{"compound": "Fe2Ni4PdPt", "space_group": "Amm2", "system": "-1.5% uniaxial strain along [001], other dimensions held", "method": "GGA-PBEsol", "density of electronic states g(E) within roughly 0.2 eV on either side of the Fermi level [states/eV per atom]": 0.834, "near-E_F spin polarization [%]": -61.64, "largest single-site spin moment (m_max) [μB]": 2.935, "energy difference ΔE with respect to the unstrained lattice [meV per atom]": 2.700, "tension-positive uniaxial stress [GPa]": -4.714}
{"compound": "CrLiRu2", "space_group": "Fm-3m", "method": "GGA-PBE", "remark": "without LO-TO splitting", "maximum zone-center phonon frequency (no LO-TO splitting) [cm⁻¹]": 501}
{"compound": "Sr6SiGeO2", "space_group": "Pmma", "system": "+2.4% biaxial strain in the (001) plane", "method": "GGA-PBE", "remark": "doubtful: the gap is so narrow that the bands may be inverted", "average electron effective mass [mₑ]": 0.12}
{"compound": "Mo3S6Se2W", "space_group": "Pmm2", "system": "+2.4% shear strain between [100] and [001]", "method": "r2SCAN+D3(BJ)", "energy difference ΔE with respect to the unstrained lattice [meV per atom]": 2.823, "shear stress [GPa]": 2.036}
{"compound": "Fe3Co", "space_group": "Cmmm", "method": "WC", "density of electronic states g(E) within roughly 0.2 eV on either side of the Fermi level [states/eV per atom]": 0.948, "mean Fermi speed [10⁵ m/s]": 3.145, "near-E_F spin polarization [%]": -1.18, "largest single-site spin moment (m_max) [μB]": 2.394}
{"compound": "Al2Ge2La", "space_group": "P-3m1", "system": "+1.5% biaxial strain in the (0001) plane", "method": "PET-MAD-S 1.6 (machine-learned potential)", "average volume per atom [A^3/atom]": 23, "observed": "unstrained Al2Ge2La (P-3m1): volume 22.43 Å³/atom (diffraction)"}
{"compound": "Na2H3CO4F", "space_group": "P21/m", "system": "+1% biaxial strain in the (010) plane", "method": "GGA-PBEsol", "average electron effective mass [mₑ]": 0.59}
{"compound": "SnSi3", "space_group": "P-4m2", "system": "+1% biaxial strain in the (110) plane", "method": "GW (G₀W₀@PBE)", "computed minimum vertical band gap [eV]": 0.846}
{"compound": "GaSe8W4", "space_group": "F-43m", "method": "PET-MAD-S 1.6 (machine-learned potential)", "Hill shear modulus [GPa]": 48.74, "modulus of elasticity (Hill average) [GPa]": 124.8, "c11 [GPa]": 149.0, "c12 [GPa]": 67.76, "c44 [GPa]": 55.07}
{"compound": "ordered GeS0.5Se0.5", "space_group": "Pmn21", "method": "rev-vdW-DF2", "E_f [eV per atom]": -0.3}
{"compound": "ordered PtGe0.25Si0.75", "space_group": "Pmc21", "system": "+2% uniaxial strain along [010], other dimensions held", "method": "r²SCAN", "energy difference ΔE with respect to the unstrained lattice [meV per atom]": 4.957, "tension-positive uniaxial stress [GPa]": 5.242}
{"compound": "TiWNi2Si4", "space_group": "P2/m", "method": "GGA-PBEsol", "remark": "doubtful: it includes the strain energy of another functional's geometry", "E_f [eV per atom]": -0.4}
{"compound": "ordered Hf0.375Ti0.625Si", "space_group": "Pm", "system": "+1% biaxial strain in the (001) plane", "method": "GGA-PBE", "first-shell Ti bond distance (max.) [Å]": 2.822, "(001) out-of-plane strain [%]": -0.519}
{"compound": "ordered In0.75Ga0.25Sb", "space_group": "Pmm2", "method": "MACE-MPA-0 (machine-learned potential)", "average volume per atom [A^3/atom]": 34}
{"compound": "BrGe4ISb2", "space_group": "Cm", "method": "PET-MAD-S 1.6 (machine-learned potential)", "average volume per atom [A^3/atom]": 28}
{"compound": "zinc aluminate spinel", "system": "+1.5% biaxial strain in the (001) plane", "method": "GGA-PBE", "remark": "doubtful", "harmonic average of the effective mass of holes over crystal directions [mₑ]": 0.888}
{"compound": "CHfSiW", "space_group": "R3m", "method": "PET-OMAD-S (machine-learned potential)", "remark": "doubtful: it relaxed to a cell whose proportions differ from the given one's by over 8%", "average volume per atom [A^3/atom]": 14}
{"compound": "Mo2NbW2", "space_group": "Fmm2", "system": "+1.5% biaxial strain in the (001) plane", "method": "GGA-PBEsol", "a-axis lattice constant [Å]": 3.210, "b [Å]": 4.543, "unit-cell parameter c [Å]": 22.11, "ρ_calc [g/cm³]": 13.44, "mean nearest-neighbour distance [Å]": 2.713, "min. W–1NN distance [Å]": 2.696}
{"compound": "InGaAl2O6", "space_group": "Cm", "system": "-1.5% biaxial strain in the (100) plane", "method": "GGA-PBE", "average volume per atom [A^3/atom]": 11}
{"compound": "YNbO4", "space_group": "P21/c", "method": "GGA-PBE", "average volume per atom [A^3/atom]": 13, "observed": "YNbO4 (C2/c): volume 12.22 Å³/atom (diffraction)"}
{"compound": "MnPTe3", "system": "2D form", "method": "r²SCAN", "density of electronic states g(E) within roughly 0.2 eV on either side of the Fermi level [states/eV per atom]": 0.569, "near-E_F spin polarization [%]": -38.41, "largest single-site spin moment (m_max) [μB]": 2.099}
{"compound": "gamma-TiCu", "space_group": "P4/nmm", "system": "-0.5% biaxial strain in the (100) plane", "method": "EAM (force field)", "energy difference ΔE with respect to the unstrained lattice [meV per atom]": 0.059, "mean in-plane stress σ_∥ (positive = tensile) [GPa]": -0.166}
{"compound": "Al2CoCu", "space_group": "Fm-3m", "method": "GGA-PBE", "Debye temperature from elastic wave velocities [K]": 472.6}
{"compound": "cadmium telluride", "space_group": "P63mc", "method": "GGA-PBE", "average electron effective mass [mₑ]": 0.06, "observed": "CdTe (zincblende, F-43m): electron mass 0.11 m_e (300 K)"}